Computed values

Task: estimate the PBEsol+SOC result for NiCdC2O6 (R-3) (+2% biaxial strain in the (0001) plane).
Answer: highest spin magnetic moment among all atomic sites 1.586 Bohr magnetons and largest orbital moment magnitude on any atom 0.152 Bohr magnetons

Task: estimate the optB88-vdW result for VTiO3 (R3c) (remark: not the ground state).
Answer: highest spin magnetic moment among all atomic sites 2.041 Bohr magnetons

Task: estimate the DFT (r2SCAN) result for SrCuO6I (P312) (-0.75% uniaxial strain along [1-100]).
Answer: highest spin magnetic moment among all atomic sites 1.020 Bohr magnetons, elastic strain energy 0.348 meV per atom and uniaxial stress (+ tensile, − compressive) -1.090 GPa

Task: estimate the rSCAN result for ordered Mg0.5Hg0.5MnTe2 (Pm) (remark: not the ground state).
Answer: highest spin magnetic moment among all atomic sites 4.435 Bohr magnetons

Task: estimate the hybrid DFT (HSE06) result for LiOsCl6 (P-1).
Answer: highest spin magnetic moment among all atomic sites 2.102 Bohr magnetons

Q: What does SCAN+rVV10 give for LiRuBr4 (I-4) (remark: doubtful: a missing or small moment may come from starting with too little spin, or none)?
A: The highest spin magnetic moment among all atomic sites is 0.782 Bohr magnetons.

Task: estimate the PBEsol+D3 result for CuSiSO2 (Pmc2_1) (remark: doubtful: the run may have ended in a false, metastable or unconverged electronic or spin state).
Answer: highest spin magnetic moment among all atomic sites 0.001 Bohr magnetons

Q: What does hybrid DFT (HSE06) give for Mn2EuSb2 (P3m1)?
A: The highest spin magnetic moment among all atomic sites is 6.956 Bohr magnetons.

Task: estimate the HISS result for V2ZrS4Se2 (P-3m1) (-2.25% biaxial strain in the (0001) plane).
Answer: highest spin magnetic moment among all atomic sites 1.724 Bohr magnetons

Q: What does HSE06+D3(BJ) give for VS2 (R-3m)?
A: The highest spin magnetic moment among all atomic sites is 1.137 Bohr magnetons.

Task: estimate the r2SCAN+rVV10 result for La2FeAlO6 (I4/m) (-1.5% biaxial strain in the (001) plane) (remark: not the ground state).
Answer: highest spin magnetic moment among all atomic sites 4.019 Bohr magnetons, elastic strain energy 5.669 meV per atom and average in-plane normal stress (+ tensile, − compressive) -5.452 GPa

Q: What does DFT-LDA give for Cr4MnCaSe8 (F-43m)?
A: The highest spin magnetic moment among all atomic sites is 4.622 Bohr magnetons.

Q: What does hybrid DFT (HSE06) give for NiC2N2S2 (P-1)?
A: The highest spin magnetic moment among all atomic sites is 1.590 Bohr magnetons.
As measured, NiC2N2S2 (C2/m) has an ordered moment of 1.75 μB (for Ni, at 1.5 K, by neutron diffraction, on a powder).

Task: estimate the optB88-vdW result for Li2RuBr6 (R-3).
Answer: highest spin magnetic moment among all atomic sites 1.313 Bohr magnetons

Task: estimate the r2SCAN+rVV10 result for Sn2MnTiO8 (Immm).
Answer: highest spin magnetic moment among all atomic sites 2.846 Bohr magnetons

Q: What does DFT (r2SCAN) give for CoBaSiO6 (P312) (on the lattice of BaIrSiO6)?
A: The highest spin magnetic moment among all atomic sites is 1.718 Bohr magnetons.

Q: What does DFT (r2SCAN) give for gamma-Ni2SiO4?
A: The highest spin magnetic moment among all atomic sites is 1.683 Bohr magnetons.
As measured, Ni2SiO4 (Pnma) has an ordered moment of 2.08 μB (for Ni, the larger of two sites' moments, at 2 K, by neutron diffraction, on a powder).

Task: estimate the DFT (PBEsol) result for CrRbS2 (R3m) (-2% biaxial strain in the (10-10) plane).
Answer: highest spin magnetic moment among all atomic sites 2.822 Bohr magnetons, elastic strain energy 6.538 meV per atom and average in-plane normal stress (+ tensile, − compressive) -2.582 GPa

Task: estimate the hybrid DFT (HSE06) result for BaMnSO (P21/m) (remark: doubtful: two programs disagree under PBEsol).
Answer: highest spin magnetic moment among all atomic sites 4.048 Bohr magnetons

Q: What does DFT (PBEsol) give for AgTiF6 (P-1) (+0.5% biaxial strain in the (001) plane)?
A: The highest spin magnetic moment among all atomic sites is 0.593 Bohr magnetons, the elastic strain energy is 0.036 meV per atom and the average in-plane normal stress (+ tensile, − compressive) is 0.070 GPa.

Task: estimate the HSE06+D3(BJ) result for MgV2I6 (C2/m).
Answer: highest spin magnetic moment among all atomic sites 2.804 Bohr magnetons

Q: What does DFT-LDA give for CrNa3H6 (R-3)?
A: The highest spin magnetic moment among all atomic sites is 2.646 Bohr magnetons.

Task: estimate the DFT (r2SCAN) result for Cd2MnS3 (P63mc) (+1% biaxial strain in the (11-20) plane) (remark: not the ground state).
Answer: highest spin magnetic moment among all atomic sites 4.445 Bohr magnetons, elastic strain energy 1.223 meV per atom and average in-plane normal stress (+ tensile, − compressive) 0.816 GPa

Q: What does PBE0 give for rhombohedral CrLaO3 (remark: not the ground state)?
A: The highest spin magnetic moment among all atomic sites is 2.557 Bohr magnetons.
As measured, CrLaO3 (Pnma) has an ordered moment of 2.8 μB (for Cr, give or take 0.2).